Benchmark for cubic Laves phase LuFe2

### Net moment
| source | value | notes |
|---|---|---|
| optB86b-vdW | 0.963 μB/atom | calculated |
| vdW-DF-cx | 0.947 μB/atom | calculated |
| HSE06+D3 | 1.407 μB/atom | calculated |
| HSE06 | 1.47 μB/atom | calculated |
| LAK | 1.3 μB/atom | calculated |
| r2SCAN | 1.24 μB/atom | calculated |
| PBE0 | 1.443 μB/atom | calculated |
| r2SCAN+D3 | 1.23 μB/atom | calculated |
| LDA | 0.82 μB/atom | calculated |
| PBE | 1.013 μB/atom | calculated |
| r2SCAN+rVV10 | 1.23 μB/atom | calculated |
| PBEsol | 0.923 μB/atom | calculated |
| rVV10 | 0.957 μB/atom | calculated |
| BLYP | 1.05 μB/atom | calculated |
| measured | 0.95 μB | saturation moment per atom, lower end of the range 2.85-3.00 quoted from two earlier measurements |
| measured | 0.99 μB | saturation moment per atom, 4.2 K, saturation magnetization |
| measured | 0.967 μB | saturation moment per atom |

### Lattice constant a
| source | value | notes |
|---|---|---|
| PBEsol | 7.002 Å | calculated |
| vdW-DF2 | 7.291 Å | calculated |
| PBE0 | 7.448 Å | calculated |
| LAK | 7.445 Å | calculated |
| RPBE | 7.241 Å | calculated |
| r2SCAN0 | 7.485 Å | calculated |
| LDA | 6.897 Å | calculated |
| HSE06 | 7.463 Å | calculated |
| BEEF-vdW | 7.221 Å | calculated |
| r2SCAN | 7.223 Å | calculated |
| revPBE | 7.212 Å | calculated |
| HSEsol | 7.325 Å | calculated |
| rVV10 | 7.148 Å | calculated |
| PBE | 7.141 Å | calculated |
| measured | 7.217 Å | - |
| measured | 7.215 Å | MgCu2 type |